[revTPSS] Nb2Si3C5 (R3m): calculated band gap = 0.0 eV
[LDA] Cs2ZnS2 (Ibam), +4.5% biaxial strain in the (001) plane: energy relative to the unstrained cell = 16.11 meV/atom, mean in-plane stress, positive in tension = 1.769 GPa
[GGA-PBE] potassium hexabromostannate (P21/c): density = 3.431 g/cm³, mean distance to the nearest neighbour = 2.822 Å, lattice constant a = 7.647 Å, lattice constant b = 8.001 Å, lattice constant c = 13.09 Å, β of the conventional cell = 125.2 ° [measured: a = 7.435, b = 7.437 Å (single crystal, single-crystal X-ray diffraction, on the paper's own axes); K2SnBr6 (phase not stated): density = 3.783 g/cm³]
[HSE06@PBE] In2GaAlO6 (Cm): calculated band gap = 3.0 eV
[GGA-PBEsol] TaW2Mo (P2/m), +2% uniaxial strain along [010]: lattice constant a = 2.738 Å, lattice constant b = 4.577 Å, lattice constant c = 5.224 Å, density = 16.63 g/cm³, mean distance to the nearest neighbour = 2.718 Å, shortest distance from Mo to its first shell of neighbours = 2.720 Å
[optB88-vdW] ZrSSe (P3m1), +2.4% uniaxial strain along [11-20] (remark: without LO-TO splitting): highest zone-center phonon = 300 cm-1
[GGA-PBEsol] Sc4GaN5 (I4/mmm): density = 4.866 g/cm³, mean distance to the nearest neighbour = 2.178 Å, lattice constant a = 3.142 Å, lattice constant c = 22.09 Å, mean distance from the Ga site to its 6 nearest neighbours = 2.199 Å
[GGA-PBEsol] CdZn2P2 (P-42m): volume = 19 Å³/atom
[HSE06@PBE] tin dioxide, two-dimensional (2D) nanosheet: ionization potential = 9.7 eV
[GGA-PBEsol] YPt5 (P6/mmm): density = 16.65 g/cm³, mean distance to the nearest neighbour = 2.719 Å, lattice constant a = 5.276 Å, lattice constant c = 4.403 Å, mean distance from the Pt site to its first shell of neighbours = 2.664 Å
[GGA-PBEsol] BaHg2As2 (I4/mmm), -2.4% uniaxial strain along [110]: lattice constant a = 4.492 Å, lattice constant c = 12.50 Å, density = 9.065 g/cm³, mean distance to the nearest neighbour = 2.898 Å, shortest distance from Hg to its first shell of neighbours = 2.873 Å, longest distance from Hg to its first shell of neighbours = 3.217 Å
[HSE06@PBE] GeSi2O6 (C222), +1.2% biaxial strain in the (001) plane: calculated smallest direct gap = 6.595 eV